Crystal; Space group; System; expt.; Theory; Remark; Theoretical electronic band gap [eV]
HfZr2C3; P3m1, No. 156; biaxially strained by +1.6% in the (0001) plane, cell otherwise fixed; -; HSE06; -; 0.92
SrMoF6; P312, No. 149; +0.8% (11-20) biaxial strain; -; N12-SX; -; 2.21
BaAuInGe2; I-4m2; -; -; r2SCAN; -; 0.00
GeSi2C3; P3m1; on the lattice of TiSi2C3; -; HSE06; -; 2.42
Ba2CdB2O6; C2/m, No. 12; +2% strain applied along the [010] axis; -; GW (G₀W₀@HSE06); -; 5.91
Ti4TaW3Al2; P4mm; -; -; HSE06; -; 0.00
La2Ni3Ge; P-6m2, No. 187; +1% (0001) biaxial strain; -; HSE06; -; 0.00
RhCo7; Fm-3m; on the lattice of RhCu7; -; LDA; -; 0.00
BaTiN2; P4/nmm, No. 129; -; -; HSE06; -; 1.79
Ba2LaRuO6; R-3, No. 148; -; -; HSE06; not the ground state; 2.24
Hf2TiSiO8; I-4m2, No. 119; pressurized to 6 GPa; -; DD-r2SCANH; -; 6.65
BeO; P4_2/mnm, No. 136; +1% strain applied along the [110] axis; unstrained BeO (wurtzite, P63mc): band gap = 10.6 eV; PBEsol; -; 7.02